tetragonal Ag2BeGeSe4 (I-4), interstitial hydrogen (H_i), in the growth that favours it most; r²SCAN with HSE06 band edges; formation energy with Fermi level in mid gap 1.58 eV
tetragonal Ba9In4N (I4/m), (001) face, Ba9In4N termination above Ba9In4N; DFT (r2SCAN); work function 2.59 eV
rhombohedral LaZnSbS (R-3m), (10-14) face, ZnS termination above LaSb; r²SCAN+rVV10; outer atoms move out from slab middle (Zn) -0.87 Å; outer atoms move out from slab middle (S) 0.27 Å
Ca3BiO6 (R-3), (10-11) surface, ending in half a plane of Bi over CaO2; DFT (r2SCAN); surface energy 0.63 J/m2
triclinic Y3NbO7 (P-1), (102) face, O termination above O and O, from the bulk band edges; hybrid DFT (HSE06); ionization energy 7.50 eV
β-Er2Si2O7, (111) face, O termination above ErO, from the bulk band edges; DFT (r2SCAN) (remark: 4f levels left out); electron affinity 1.26 eV
TbHo3S6 (P21/m), Cl on S's site, site 2e at 0.81 0.25 0.25; r²SCAN with HSE06 band edges (remark: 4f levels left out); transition level above valence band (+1/0) 1.86 eV; transition level below conduction band (+1/0) 0.04 eV
MgCd2O3 (Cmc21), (100) surface, ending in Cd over O; DFT (r2SCAN); surface energy 1.03 J/m2
Mg2Ga2SeS4 (P-3m1), Mg vacancy; DD-RSH-CAM; transition level above valence band (+2/0) 0.69 eV; transition level below conduction band (+2/0) 1.17 eV
orthorhombic Zr6Zn5Ga (Immm), (001) face, Zr2Zn2 termination above Zr2ZnGa; DFT (r2SCAN); surface energy 1.80 J/m2
α-BeO, fluorine-fluorine pair (F_O–F_O); DFT (r2SCAN) (remark: F_O–F_O(-3) may not be converged); binding energy (positive if they attract) (F_O(-2) + F_O(-1) → F_O–F_O(-3)) 1.57 eV
GeSi3 (P-4m2), As on Ge's site; r²SCAN with HSE06 band edges; unpaired electrons (charge +1) 0.00; unpaired electrons (charge 0) 1
Cu2ZnSiSe2.5S1.5 (Pmn2_1), statistically disordered mixed crystal; DFT (r2SCAN); formation energy -0.55 eV/atom
orthorhombic Sb2Se3 (Pnma), (100) surface, ending in Se over Sb, from the bulk band edges; hybrid DFT (HSE06); ionization energy 5.47 eV; vs experimental value: ionisation energy 5.13 eV (orthorhombic, Pbnm setting, (100) face, XPS valence band edge and secondary electron cut-off)
trigonal CaCd2P2 (P-3m1), (10-10) face, a half layer of Ca termination above CdP, from the bulk band edges; hybrid DFT (HSE06); electron affinity 1.85 eV
monoclinic Rb2TbScTe4 (P2/m), nitrogen on the tellurium site (N_Te), site 2m at 0.24 0 0.7; r²SCAN+rVV10 with HSE06 band edges (remark: 4f levels left out); transition level above valence band (0/-1) 0.04 eV; transition level below conduction band (0/-1) 1.68 eV